At the PBE level, a freestanding sheet of copper dibromide (CuBr₂) (remark: doubtful) shows a magnetic moment of 0.27 μB/atom. At the PBEsol level, CdMnTe2 (P3m1) (at 1.5 GPa) shows a magnetic moment of 1.25 μB/atom. At the LAK level, CoNiAl₂ (No. 123) shows a magnetic moment of 0.29 μB/atom. At the LDA level, B2 cobalt monosilicide shows a magnetic moment of 0.22 μB/atom. At the PBE level, ordered Ru₂Ge₀.₅Sn₀.₅ (No. 187) shows a magnetic moment of 0.23 μB/atom. At the PBE level, YFO (YFeO₃) (No. 221) shows a magnetic moment of 0.53 μB/atom. At the PBE level, HfFe₅Sn₂Ge₂ (No. 8) (+3% biaxial strain in the (100) plane) shows a magnetic moment of 0.88 μB/atom. According to r2SCAN, TiMnGa₂ (No. 65) has a magnetic moment of 0.67 μB/atom. According to PBEsol, Mn₃Co₃Ni₂ (No. 99) (remark: doubtful) has a magnetic moment of 0.51 μB/atom. At the PBEsol level, neodymium copper oxide (Nd₂CuO₄) (No. 139) (-0.75% biaxial strain in the (001) plane) shows a magnetic moment of 0.80 μB/atom. Experiment gives CrSb2 (I4/mcm) a saturation moment per atom of 0.4 μB (saturation moment). According to PBE, CuAl2-type chromium diantimonide (spins alternating (001) planes) has a magnetic moment of 0.00 μB/atom. According to RPBE, TaCoMo (No. 156) has a magnetic moment of 0.70 μB/atom.